Simulation summary

crystal  space group  method  result  experimental value
ScCrFeSi₂  P4/nmm, No. 129  r2SCAN meta-GGA  formation energy -0.46 eV/atom  -
V₂O₃  Ibca, No. 73  r2SCAN meta-GGA  maximum local magnetic moment 1.59 μB; μ_0M_s 0.91 T; abs((N_↑ − N_↓)/(N_↑ + N_↓)) at E_F 100 %; energy advantage of parallel spin alignment over the best alternative arrangement 12 meV per magnetic atom  V2O3 (monoclinic, C2/c): ordered moment 1.2 μB (for V, low-temperature insulating phase)
Sr2NiWO6  I4/m  r2SCAN+U  calculated band-gap energy 3.49 eV  band gap 3.17 eV (powder, diffuse reflectance)
Na₂V₂P₂O  I4/mmm, No. 139  r2SCAN+rVV10  mean atomic volume 16.0 Å^3/atom  -
YSb  P63/mmc  r2SCAN+rVV10  formation energy -1.32 eV/atom  YSb (NaCl type, Fm-3m): formation enthalpy -53 kcal/mol
Cs₂AgPdBr₅  P4/mmm, No. 123  r2SCAN+rVV10  calculated band-gap energy 0.37 eV  -
Pb₂Mg₅Se₇  R3̄m, No. 166  DD-RSH-CAM with spin-orbit coupling  calculated DD-RSH-CAM E_g(min. direct) − E_g(fundamental) 0.44 eV  -
MnSnBr₄  P2₁2₁2, No. 18  r2SCAN+U+rVV10  formation energy -0.99 eV/atom  -
Cr₄AlB₄  Immm, No. 71  DFT (PBE)  net magnetic moment μ 0.00 μB/atom  -
GdWB  P-62m  r2SCAN meta-GGA  mean atomic volume 16.6 Å^3/atom  -
Sr₂YMoO₆  C2/m, No. 12  r2SCAN+U  mean atomic volume 14.0 Å^3/atom  -
Cs₃TlIn₂  C2/m, No. 12  DFT (PBE)  calculated min. direct gap 0.43 eV  -
Mn₃O₄  R3̄m, No. 166  r2SCAN+U  theoretical density 4.72 g/cc; decomposition energy ΔE_d (compound minus competing phases) 104 meV atom⁻¹  Mn3O4 (hausmannite, I41/amd): density 4.9 g/cm³
LiRu₂Si  Fm3̄m, No. 225  DFT (PBE)  net magnetic moment μ 0.00 μB/atom  -
Sc6Be16Si7  Fm-3m  r2SCAN meta-GGA  calculated band-gap energy 0.00 eV  -
Cs₂UO₄  I4/mmm, No. 139  HSE06 hybrid DFT  calculated band-gap energy 3.84 eV  -
RbGeCl3  R3c  r2SCAN+rVV10  formation energy -1.54 eV/atom  -
Li₄MnO₃  Cm, No. 8  r2SCAN meta-GGA  theoretical density 2.89 g/cc; decomposition energy ΔE_d (compound minus competing phases) 49 meV atom⁻¹; cohesive energy (E_coh) 4.18 eV/atom  -
SrYbO₂  R3̄m, No. 166  HSE06 hybrid DFT  calculated min. direct gap 0.84 eV  -
Mn₂Fe₃F₁₅  C2/c, No. 15  r2SCAN+U  net magnetic moment μ 0.40 μB/atom  -
CdTa₂S₄  P3m1, No. 156  r2SCAN+rVV10  formation energy -1.04 eV/atom  -
Ac₃BN₄  R3̄c, No. 167  r2SCANh  mean atomic volume 16.9 Å^3/atom  -
RbSnSb  Imm2, No. 44  HSEsol  net magnetic moment μ 0.00 μB/atom  -
Ba₅Sb₃  I4/mcm, No. 140  r2SCAN meta-GGA  net magnetic moment μ 0.18 μB/atom  -
YPdGa  Pnma, No. 62  DFT-LDA  net magnetic moment μ 0.00 μB/atom  -
BaBi₂Sb  P3₁21, No. 152  optB86b-vdW  net magnetic moment μ 0.00 μB/atom  -
TlMn₂OF₇  Imm2, No. 44  r2SCAN+U  theoretical density 5.22 g/cc; decomposition energy ΔE_d (compound minus competing phases) 62 meV atom⁻¹  -
Ba₃IrSi₃N₃  P6₃/m, No. 176  r2SCAN meta-GGA  formation energy -0.62 eV/atom  -
Ca5B3CN5  I4mm  r2SCAN+rVV10  formation energy -1.21 eV/atom  -
Cr₃SCl₇  P3m1, No. 156  r2SCAN+rVV10  mean atomic volume 21.3 Å^3/atom  -
LaPdBi  P6₃/mmc, No. 194  r2SCAN+rVV10  theoretical density 9.56 g/cc; decomposition energy ΔE_d (compound minus competing phases) 63 meV atom⁻¹; cohesive energy (E_coh) 4.77 eV/atom; DOS at the Fermi level 0.12 per eV per atom  -
ScMn₆Ga₂Sn₄  P6/mmm, No. 191  r2SCAN meta-GGA  theoretical density 6.99 g/cc; decomposition energy ΔE_d (compound minus competing phases) 7 meV atom⁻¹; cohesive energy (E_coh) 3.44 eV/atom; DOS at the Fermi level 0.45 per eV per atom  -